Calculated properties

Cd₄Se₃Te (#156), -1.2% (0001) biaxial strain
functional: LDA
remark: doubtful: the gap is so narrow that the bands may be crossed or inverted
calculated VBM–CBM gap: 0.04 eV

Nd2SbO2 (I4/mmm), +1% biaxial strain in the (110) plane
functional: PBE
remark: doubtful: the cell may not be fully relaxed
a: 3.971 angstrom
density ρ: 6.728 g/cm3
avg. NN distance r_NN: 2.567 angstrom
shortest Nd–neighbor distance in the first coordination shell: 2.309 angstrom
distance from Nd to its farthest first-shell neighbor: 2.309 angstrom
ε_⊥ (normal to the (110) plane): -0.756 %
observed: unstrained Nd2SbO2 (I4/mmm): a = 3.965 Å (single crystal, 293 K, single-crystal X-ray diffraction)